compound & symmetry & system & measured & functional & result \\
\hline
orthorhombic ZrNbNi$_{6}$ & Pmm2 & - & - & r²SCAN & formation energy -0.33 eV per atom \\
orthorhombic HfCoNi & Imma & (101)-oriented surface & - & r²SCAN & adsorption energy of C by r2SCAN 0.859 eV \\
monoclinic MgPdIn$_{3}$ & P2$_{1}$/c & - & - & r²SCAN+rVV10 & bulk modulus 73 GPa \\
cubic La$_{4}$Os$_{6}$O$_{19}$ & I23 & - & volume 12.78 Å³/atom (diffraction) & r²SCAN & volume 12.8 Å³ per atom \\